Simulation summary

At the r²SCAN level, MnCsI₃ (space group P6₃/mmc, No. 194) shows a maximum atom-resolved spin moment of 4.454 μ_B. As measured, it has an ordered moment of 3.7 μB (for Mn, at a low temperature, by neutron scattering).
At the HSE06 level, RhIrBa₂Sr₂O₈ (space group Amm2, No. 38) shows a maximum atom-resolved spin moment of 1.042 μ_B.
According to HSE03, VCsF₄ (space group P-62m, No. 189) has a maximum atom-resolved spin moment of 1.500 μ_B.
According to GGA-PBEsol, bismuth at the tantalum position (BiTa) in TaTiO₄ (space group Cmmm, No. 65) (1-in-4 doping, with -1% equibiaxial strain parallel to (100), a {110} plane of the underlying tetragonal lattice) has a maximum atom-resolved spin moment of 0.125 μ_B.
According to GGA-PBEsol, bismuth at the magnesium position (BiMg) in akimotoite (MgSiO₃) (sublattice concentration 1/8) (remark: doubtful) has a maximum atom-resolved spin moment of 0.428 μ_B.
At the GGA-PBEsol level, Fe₂CaSi₄O₁₂ (space group C2, No. 5) (remark: not the ground state) shows a maximum atom-resolved spin moment of 3.823 μ_B.
According to GGA-PBEsol, arsenic at the oxygen position (AsO) (site 4 of 4) in TiZr₂HfO₈ (space group P2, No. 3) (4.17% As-doped) has a maximum atom-resolved spin moment of 0.323 μ_B.
At the r²SCAN level, a neutral In vacancy (site 1 of 2) in InAlP2 (space group P3m1) (32-atom cell) shows a maximum atom-resolved spin moment of 0.381 μ_B.
At the GGA-PBEsol level, ramsdellite MnO₂(001) surface (d_slab = 4.6 Å) (remark: not the ground state) shows a maximum atom-resolved spin moment of 2.815 μ_B.
At the LDA level, a neutral titanium vacancy (VTi) in beta-TiCl₃ (space group P6₃/mcm, No. 193) (cell size N_atoms = 24) shows a maximum atom-resolved spin moment of 0.000 μ_B.
According to GGA-PBEsol, MgFeF4 (space group Cmmm) has a maximum atom-resolved spin moment of 3.575 μ_B.
At the LDA level, a neutral indium vacancy (VIn) (site 3 of 5) in In₅P₄As (space group Cm, No. 8) (cell size N_atoms = 30) shows a maximum atom-resolved spin moment of 0.275 μ_B.